| Formula | Space group | Case | Method | Remark | Result | expt. |
|---|---|---|---|---|---|---|
| Al2 N1 P1 | P3m1 | neutral point defect V<sub>N</sub> (site 1 of 2), supercell size: 32 atoms, reference: pure elements | r²SCAN+D3(BJ) | - | defect formation energy 5.0 eV | - |
| sodium nickelate (NaNiO<sub>2</sub>) | P2<sub>1</sub>/c | - | PBEsol+U+SOC | - | highest spin moment of any atom 0.979 μB; maximum absolute m<sub>orb</sub> over all atomic sites 0.079 μB | NaNiO2 (monoclinic Jahn-Teller distorted layered structure, C2/m): ordered moment 1 μB (powder, for Ni, neutron diffraction) |
| InGa2Al3P6 | C2 | (100) surface, 11.7 Å film | N12-SX | - | calculated lowest direct band-gap energy E<sub>dir</sub> 1.999 eV | - |
| Br2 S2 Zr1 | P-1 | - | LDA | doubtful | electron effective mass 2.34 m0 | - |